Simulation summary

At the PET-OMAD-S (machine-learned potential) level, Hg2Pt2O7 (Fd-3m, #227) shows an average volume per atom of 11.9 Å^3/atom.
At the r2SCAN level, TiCrTaC (P-3m1, #164) (external pressure of 15 GPa) shows a DOS within ~0.2 eV of EF of 0.843 states/eV per atom.
In experiments on CuNbO3 (C2/m), the smallest direct gap is 2.09 eV (powder, diffuse reflectance). At the HSE03 level, CuNbO3 (R-3) shows a calculated direct band gap of 2.214 eV.
At the PBE level, δ′-NbN (P63/mmc) (remark: doubtful: it includes the strain energy of another functional's geometry) shows an energy relative to the rock-salt phase of -158.9 meV atom⁻¹.
According to PBEsol, Cu3NbTi (I4mm, #107) has a length of lattice vector a of 3.075 Å, a unit-cell edge length c of 14.44 Å, a crystallographic density Dx of 8.062 g/cc, a mean NN distance of 2.553 Å, a minimum first-shell distance around Cu of 2.493 Å and a distance from copper to the furthest atom in its first coordination sphere of 3.232 Å.
When unstrained SiO2 (P42/mnm) is measured, the optical gap is 8.75 eV (single crystal, 290 K, optical absorption threshold). According to HSE06@PBE, alpha-cristobalite SiO2 (shear strain of +3.38% between the [110] and [001] directions) has a calculated direct band gap of 7.367 eV.
At the vdW-DF-cx level, AuCu3Sn4 (P2/m) (-1.5% uniaxial strain along [100]) shows an average volume per atom of 19.9 Å^3/atom.
At the PBEsol level, PbSi3C2Ge2 (P3m1, #156) shows a crystallographic density Dx of 5.955 g/cc, a mean NN distance of 2.180 Å, a length of lattice vector a of 3.169 Å, a unit-cell edge length c of 14.77 Å and an average distance from the Pb site to its 10 nearest neighbors of 3.171 Å.
At the r2SCAN level, HfSiC2 (P3m1) shows a crystallographic density Dx of 7.361 g/cc, a mean NN distance of 1.889 Å, a length of lattice vector a of 3.226 Å, a unit-cell edge length c of 17.32 Å and an average Hf-site bond length (first coordination sphere) of 2.238 Å.
According to PBEsol, CaBaSb4O12 (P-31m, #162) (under biaxial strain of -1.6% in the (0001) plane) has a strain component in the direction normal to (0001) of 1.624 %.
In experiments on TaLaO4 (Cmc21), the volume is 13.72 Å³/atom (diffraction). At the MACE-MPA-0 (machine-learned potential) level, TaLaO4 (P-4m2, #115) shows an average volume per atom of 12.6 Å^3/atom.
At the SCAN level, In2Al3P3As2 (R3m) (+2.4% biaxial strain in the (0001) plane, other dimensions held) shows an electron effective mass m* of 0.11 m0.
According to LDA, Zr3TiN4 (P4/mmm) (+1.5% biaxial strain in the (001) plane) has an average volume per atom of 11.3 Å^3/atom.
At the rev-vdW-DF2 level, SnGeSSe (Pmc21, #26) (under biaxial strain of -1% in the (001) plane) shows a distance from germanium to the furthest atom in its first coordination sphere of 2.577 Å and a strain component in the direction normal to (001) of 0.504 %.
At the HSE06 level, TiHfMn2O6 (R3, #146) shows a calculated direct band gap of 2.757 eV and a maximum local spin moment of 4.462 μ_B.
At the PBE level, ordered Ge0.5Si2.5N4 (Pm, #6) (under biaxial strain of +0.75% in the (001) plane) shows an average volume per atom of 11.0 Å^3/atom.